compound; space group; system; experiment; functional; result
Ti4TaC3N2; I4/mmm; -; -; r2SCAN; B0 293 GPa
Ba2ZnHfGeO3; P4/nmm; -; -; PBEsol; "γ (most stable face and termination) 0.32 J/m2; work function ϕ of the energetically favoured termination of the easiest-to-form crystal face 1.96 eV"
TaRe4N3; P-6m2; -; -; r2SCAN; "shear modulus G 222 GPa; elastic modulus 561 GPa"
Ni4Pt4Cu3In4Sn4; Amm2; -; -; r2SCAN; "crystal density 11.11 g cm⁻³; signed distance to the hull of all other phases (positive above) 75 meV atom⁻¹; cohesive energy Ec 4.29 eV atom⁻¹; density of states at the Fermi level 0.38 per eV per atom"
Sr4Bi2ScInO12; P-1; -; -; HSE06; computed energy band gap 3.0 eV
Lu6Rh8O21; C2/c; -; -; r2SCAN; volume per atom 11 Å^3/atom
NaLaTi2O6; R32; (10-14)-oriented surface; -; r2SCAN; surface formation energy 1.1 J/m2
RbHf3N4; R-3m; -; -; r2SCAN; volume per atom 14 Å^3/atom
enargite Cu3AsS4; -; (110)-oriented surface; -; r2SCAN; surface formation energy 0.3 J/m2
Ca2CdO3; C2/m; -; -; HSE06; computed minimum direct band gap 4.27 eV
Hf3Ge; P42/n; (310)-oriented surface; -; r2SCAN; surface formation energy 2.0 J/m2
Al3TaMo4O20; P-1; -; -; r2SCAN+U; formation enthalpy -2.3 eV atom⁻¹
BaMg16Zn15Te32; F222; -; -; HSEsol; magnetization M 0.0 μB per atom
LiAgHgGeS4; Pc; -; -; r2SCAN; "shear modulus G 17 GPa; elastic modulus 45 GPa"
Ti5B6; Cmmm; isolated Cu solute atom; -; PBEsol; "solution energy of Cu relative to its pure element 1.80 eV; Cu solution enthalpy at saturation 1.95 eV; volume change per Cu solute atom 8.5 Å^3; solution enthalpy difference (at saturation minus from the element) 0.15 eV"
ordered In0.5Ga0.5N; Pmc21; -; In0.5Ga0.5N (alloy, wurtzite, P63mc): band gap = 1.75 eV (film, 295 K, optical absorption); HSE06; computed minimum direct band gap 1.63 eV
scheelite-type NaBiW2O8; I-4; -; -; r2SCAN; formation enthalpy -2.2 eV atom⁻¹
MnTaN2; Cmcm; -; -; r2SCAN+rVV10; "crystal density 10.67 g cm⁻³; signed distance to the hull of all other phases (positive above) 80 meV atom⁻¹; cohesive energy Ec 6.33 eV atom⁻¹; density of states at the Fermi level 0.13 per eV per atom"
Sc7HfV7O29(CO3); Cm; -; -; HSE06; computed energy band gap 4.1 eV
Ag2In2TeS3; C2; -; -; r2SCAN+rVV10; "crystal density 5.29 g cm⁻³; signed distance to the hull of all other phases (positive above) 43 meV atom⁻¹; cohesive energy Ec 3.40 eV atom⁻¹"
MnTe2O5; Pbcn; -; -; r2SCAN+U; "shear modulus G 29 GPa; elastic modulus 74 GPa"
LuZr2NiPt2Sn2Bi; C2221; -; -; r2SCAN; formation enthalpy -1.0 eV atom⁻¹
Sr6CaMg4O5N4; R-3m; -; -; r2SCAN; magnetization M 0.0 μB per atom
PrSmAl2O6; R32; (02-21)-oriented surface; -; r2SCAN; surface formation energy 1.7 J/m2
Al5As3S3; P21; -; -; HSE06; computed energy band gap 3.1 eV
HoWO4Cl; P4/nmm; U: 5, valence: 3; -; r2SCAN+U, with Ho³⁺ and U = 5 eV; "r2SCAN+U energy of the highest occupied 4f state -2.4 eV; position of the lowest unoccupied 4f level (r2SCAN+U) 5.5 eV"
YbIrGa; Pnma; -; -; r2SCAN; "crystal density 12.92 g cm⁻³; signed distance to the hull of all other phases (positive above) -10 meV atom⁻¹; cohesive energy Ec 4.83 eV atom⁻¹; density of states at the Fermi level 0.84 per eV per atom"
La2AuSb4; P-4m2; neutral lanthanum vacancy, lanthanum-rich environment; -; r2SCAN; formation energy E_f 5.4 eV
C-type La2O3; -; -; volume = 18.62 Å³/atom (diffraction); r2SCAN; volume per atom 18 Å^3/atom
BaTe2; I4/mcm; -; -; r2SCAN+rVV10; "crystal density 5.61 g cm⁻³; signed distance to the hull of all other phases (positive above) -7 meV atom⁻¹; cohesive energy Ec 3.82 eV atom⁻¹"
Na3TaSe4; I-43m; (110)-oriented surface; -; r2SCAN+rVV10; ionization energy 4.7 eV
Tl3Nb2Se4; R3m; (0001)-oriented surface; -; r2SCAN+rVV10; surface formation energy 0.3 J/m2